Simulation summary

Formula & Symmetry & System & Functional & Remark & Result & observed \\
\hline
TiHgCu₂SSe₃ & No. 8 & - & r2SCAN & doubtful & orientationally averaged effective hole mass (harmonic average) 0.724 m0 & - \\
Pb₂RbCsI₆ & No. 31 & - & rMS-RPBEl & - & electron band mass 0.63 m0 & - \\
SrCaCd2 & Amm2 & on the lattice of SrCaAg2 & r2SCAN & - & average nearest-neighbor distance 3.061 Å; mean first-shell distance ⟨R⟩ for the Cd site 3.146 Å & - \\
InCdTi₁₀ & No. 12 & -2% uniaxial deformation along [100] & PET-OMAD-S (machine-learned potential) & doubtful: it relaxed to a cell whose proportions differ from the given one's by over 8% & mean atomic volume 17.1 Å3/atom & - \\
CuAgAsO₄ & No. 82 & - & PBEsol & - & magnetic moment 0.13 Bohr magnetons per atom & - \\
AgRuSc₂C & No. 123 & - & vdW-DF2 & - & bulk modulus 114 GPa & - \\
cubic boron arsenide & No. 216 & - & PET-MAD-S 1.6 (machine-learned potential) & - & mean atomic volume 13.7 Å3/atom & volume 13.63 Å³/atom (diffraction) \\
PtPbSeTe & Amm2 & - & rVV10 & - & N(E) within ~0.4 eV of E_F 0.558 states/eV per atom; max. Γ phonon freq. (computed cell) 187.9 cm^-1 & - \\
BaIrSiO6 & P312 & +2% uniaxial strain along [11-20] & vdW-DF-C09 & - & magnetic moment 0.14 Bohr magnetons per atom & - \\
ZrScF₆ & No. 225 & - & MS0 & - & N(E) within ~0.2 eV of E_F 0.646 states/eV per atom & - \\
Ag₂SrS₂ & No. 164 & - & HSE06 & - & formation energy -1.02 eV atom⁻¹ & - \\
γ-indium monoselenide & No. 160 & biaxial ε_∥ = -2%, (0001) plane & HSEsol & - & calculated bandgap energy 1.44 eV & unstrained InSe (R3m): band gap 1.26 eV (300 K, Photoluminescence) \\